## NdPrS₄Tl₂ (P2/m, no. 10)
r2SCAN+rVV10 results
mean atomic volume: 27.9 Å³ per atom

## Ba6Ru3O12Cl2 (P-3m1)
r2SCAN meta-GGA results
density of states effective mass for electrons: 8.4 mₑ
NC (300 K): 6.1e+20 cm⁻³
energy difference from the first conduction band to the next with the same spin: 0.02 eV
hole effective mass: 29 mₑ
density of states effective mass of holes: 9.4 mₑ
effective density of states for holes at T = 300 K: 7.2e+20 cm⁻³

## Mg₃Ni₆Si₂ (Im3̄m, no. 229)
r2SCAN meta-GGA results
partial DOS of Ni 3d states at EF per eV and Ni atom: 0.50
partial DOS of Si 3p states at EF per eV and Si atom: 0.36

## CoP2O7 (P21/c)
r2SCAN+U results
dNN(P–O): 1.51 Å
dNN(Co–O): 1.82 Å

## Co(NO₃)₂·2H₂O (P2₁/c, no. 14)
r2SCAN+U+rVV10 results
in-plane effective electron mass m*e,∥: 7.8 mₑ
density of states effective mass for electrons: 7.9 mₑ
NC (300 K): 5.6e+20 cm⁻³
energy difference from the first conduction band to the next with the same spin: 0.20 eV
hole effective mass: 12 mₑ
mh* (∥ layers): 9.3 mₑ

## FeNi₃O₁₆P₄ (Pm, no. 6)
r2SCAN+U results
elastic modulus c46: 2.6 GPa

## Ac₃CuMn₂O₉ (P3̄m1, no. 164)
r2SCAN+U results
Cu-site μ_spin magnitude (incl. SOC): 0.48 Bohr magnetons
Mn-site μ_spin magnitude (incl. SOC): 2.93 Bohr magnetons
total spin magnetic moment with spin-orbit coupling: 6.00 μB per formula unit

## Br₄Cs₂F₂Pu (C2/m, no. 12)
r2SCAN+rVV10 results
density of states effective mass for electrons: 13 mₑ
NC (300 K): 1.2e+21 cm⁻³
energy difference from the first conduction band to the next with the same spin: 0.07 eV
energy distance to the bottom of the conduction band of opposite spin: 1.30 eV
hole effective mass: 2.0 mₑ
density of states effective mass of holes: 1.4 mₑ

## Fe2PtCu (Cmmm)
r2SCAN meta-GGA results
real part of the dielectric function at 633 nm: -5.9
Im(ε) at 633 nm: 22

## tetragonal perovskite sodium tantalum oxide
r2SCAN meta-GGA results
E_f: -2.89 eV atom⁻¹
lab value: NaTaO3 (orthorhombic perovskite, Pnma): formation enthalpy -1378 kJ/mol (powder, 298 K, oxide melt solution calorimetry with thermochemical cycle)

## 21H-carborundum (P3m1, no. 156)
r2SCAN meta-GGA results
average electron effective mass: 0.49 mₑ
lab value: SiC (6H, P63mc): electron mass 0.61 m_e

## Ti6Pd5Pt (Immm)
r2SCAN meta-GGA results
Bader volume averaged over Ti sites: 10.6 Å3
Bader volume averaged over Pd sites: 19.8 Å3
Bader volume averaged over Pt sites: 22.5 Å3